crystal & space group & case & method & remark & result & expt. \\
\hline
MnP-type nickel monosilicide & - & - & DFT (PBE) & - & near-Fermi-level density of states (DOS, window half-width ≈ 0.2 eV) 0.288 states/eV per atom & - \\
ordered InP$_{0.75}$Sb$_{0.25}$ & Amm2, #38 & - & GFN1-xTB (tight binding) & - & lowest ω$_{opt}$(Γ) (< 0 if imaginary) -31.51 cm^-1 & - \\
ordered PbS$_{0.5}$Te$_{0.5}$ & Pmm2, #25 & +1.5% biaxial strain parallel to (100) & DFT (PBEsol) & - & strain energy E$_{s}$ 3.155 meV/atom; ⟨σ$_{∥}$⟩ (tension positive) 1.069 GPa & - \\
Ti$_{2}$Fe$_{4}$SnC & P4/mmm, #123 & -1.2% biaxial strain parallel to (100) & DFT (PBE) & doubtful: it includes the strain energy of another functional's geometry & strain energy E$_{s}$ 17.28 meV/atom & - \\
Sn & P4/nmm & +2% uniaxial strain along [001] & DFT (LDA) & doubtful: it relaxed to a cell whose proportions differ from the given one's by over 8% & volume per atom 27.6 Å³ per atom & unstrained Sn (I41/amd): volume 27.06 Å³/atom (298 K, diffraction) \\
ordered Ge$_{0.5}$Si$_{0.5}$O$_{2}$ & P6$_{3}$, #173 & -2% biaxial strain parallel to (0001) & DFT (PBE) & - & volume per atom 16.5 Å³ per atom & - \\
diamond-cubic germanium & Fd$\bar{3}$m, #227 & - & DFT (LDA) & - & Hill shear modulus 55.22 GPa; Hill-averaged Young's modulus 132.2 GPa; elastic constant C$_{11}$ 127.9 GPa; elastic constant C$_{12}$ 45.16 GPa; elastic constant C$_{44}$ 67.01 GPa & shear modulus 55.7 GPa (isotropic average), Young's modulus 137.1 GPa (diamond, single crystal, in the (111) plane), C11 129 GPa (diamond), C12 48.3 GPa (single crystal, 298 K, adiabatic), C44 67 GPa (single crystal, 293 K, ultrasonic) \\
Sr2CP2Cl2 & C2/m & -3% biaxial strain in the (001) plane & DFT (LDA) & - & electron effective mass m* 1.21 m₀ & - \\
Sr2SnRuO6 & I4/m & - & DFT (PBEsol) & - & crystal density 6.466 g/cm³; average distance from each atom to its closest neighbor 2.106 Å; a-axis lattice constant 5.580 Å & - \\
Li$_{2}$TaSbO$_{6}$ & R3, #146 & +2.4% biaxial strain parallel to (11$\bar{2}$0) & DFT (PBEsol) & - & (11$\bar{2}$0) out-of-plane strain -1.351 % & - \\
Sr$_{2}$MnReSb$_{4}$ & I$\bar{4}$m2, #119 & - & DFT (LDA) & - & near-Fermi-level density of states (DOS, window half-width ≈ 0.2 eV) 0.511 states/eV per atom; electron spin polarization in an energy window around E$_{F}$ -10.92 %; largest on-site spin moment 2.929 μB & - \\
TiAg & P$\bar{6}$m2, #187 & - & DFT (PBEsol) & - & volume per atom 16.4 Å³ per atom & TiAg (P4/mmm): volume 17.17 Å³/atom (diffraction) \\
rhombohedral tungsten disulfide & - & - & rVV10 & - & Hill shear modulus 38.47 GPa; Hill-averaged Young's modulus 95.06 GPa; elastic constant C$_{11}$ 227.4 GPa; elastic constant C$_{12}$ 54.12 GPa; elastic constant C$_{13}$ 15.77 GPa & WS2 (P63/mmc): Young's modulus 302.4 GPa (monolayer) \\
CoNiGeSi & Pmc2$_{1}$, #26 & - & PET-OMAD-S (machine-learned potential) & - & volume per atom 12.2 Å³ per atom & - \\
CoNi3Si4 & Pmc21 & - & PBE+D2 & - & near-Fermi-level density of states (DOS, window half-width ≈ 0.4 eV) 0.308 states/eV per atom & - \\
AlNbO4 & P21/c & - & DFT (r2SCAN) & doubtful: it includes the strain energy of another functional's geometry & formation energy per atom -2.90 eV/atom & - \\
MoTe4Br & P-1 & at 4 GPa & r2SCAN+rVV10 & - & electron effective mass m* 0.34 m₀ & - \\
Cd2AsBr & - & sheet, +1.6% uniaxial strain in its plane, at right angles to a shortest lattice vector & DFT (r2SCAN) & doubtful: the gap is so narrow that the bands may be crossed or inverted & computed minimum vertical band gap 0.093 eV & - \\
aluminum tantalate & Cmmm, #65 & - & DFT (PBE) & - & crystal density 7.084 g/cm³; average distance from each atom to its closest neighbor 1.961 Å; a-axis lattice constant 6.440 Å; unit-cell parameter b 6.589 Å; cell length c 3.004 Å; d$_{min}$(Al–any atom) 1.943 Å & AlTaO4 (alumotantite, Pbcn): density 7.47 g/cm³ \\
MoSSe & P$\bar{6}$m2, #187 & - & HSE06@PBE & - & computed minimum vertical band gap 1.404 eV & - \\
RuCo & R$\bar{3}$m, #166 & applied [11$\bar{2}$0]–[1$\bar{1}$00] shear of +5.4% & RPBE & not the ground state & near-Fermi-level density of states (DOS, window half-width ≈ 0.2 eV) 1.494 states/eV per atom; avg. Fermi velocity v$_{F}$ 3.751 10⁵ m/s; electron spin polarization in an energy window around E$_{F}$ -18.94 %; largest on-site spin moment 1.404 μB; strain energy E$_{s}$ 16.41 meV/atom; shear component of the stress tensor 7.645 GPa & - \\
Cd$_{4}$SnS$_{3}$Te$_{2}$ & I4mm, #107 & under 1.5 GPa & LAK & - & computed band gap 0.00 eV & - \\
TaNbSe$_{5}$ & Pm, #6 & - & DFT (PBE) & - & formation energy per atom -0.51 eV/atom & - \\
rock-salt indium nitride & Fm$\bar{3}$m, #225 & constrained to the HfN lattice & DFT (PBEsol) & - & K$_{0}$ 286 GPa & unstrained InN (Fm-3m): bulk modulus 170 GPa \\